Simulation summary

When rutile GeO2 in P42/mnm is calculated with r2SCAN meta-GGA, the ΔE_f is -1.82 eV atom⁻¹. When it is measured, the formation enthalpy is -580.1 kJ/mol (298.15 K). We ran MACE-MPA-0 (machine-learned potential) on AlLaPt in P4/nmm and found that its ΔE_f is -1.04 eV atom⁻¹.